MgNi2F6 (space group #162); HSE06; calculated least direct gap 6.40 eV
(NH4)2(N2H6)(SO4)2 (space group #2); HSE06; calculated least direct gap 7.45 eV; calculated band gap with spin-orbit coupling 7.39 eV
Hf2O(AsO4)2 (space group #12); HSE06; calculated least direct gap 6.37 eV; calculated band gap with spin-orbit coupling 6.30 eV; calculated least direct gap with spin-orbit coupling 6.36 eV
MnO(PO4) (space group #15); HSE06; calculated least direct gap 2.23 eV
ZnIrF6 (space group #148); HSE06; calculated least direct gap 2.11 eV
Li4GaRhO6 (space group C2); HSE06; calculated least direct gap 0.97 eV
PbThF6 (space group #13); HSE06; calculated least direct gap 7.28 eV; calculated band gap with spin-orbit coupling 6.57 eV; calculated least direct gap with spin-orbit coupling 6.61 eV
K2ZrIrO6 (space group #225); HSE06; calculated least direct gap 0.93 eV
Pb2MnTeO6 (space group #225); HSE06; calculated least direct gap 2.42 eV; calculated band gap with spin-orbit coupling 2.21 eV
Yb(IO3)3·2H2O (space group #2); r2SCAN+rVV10; calculated least direct gap 0.97 eV; calculated band gap with spin-orbit coupling 0.81 eV
Gd2MoO6 (space group #121); HSE06; calculated least direct gap 5.20 eV; vs lab value: Gd2MoO6 (C2/c): band gap 3.28 eV (powder, absorption edge from reflection spectrum)
MgAs2O6 (space group #162); HSE06; calculated least direct gap 5.41 eV; calculated band gap with spin-orbit coupling 5.29 eV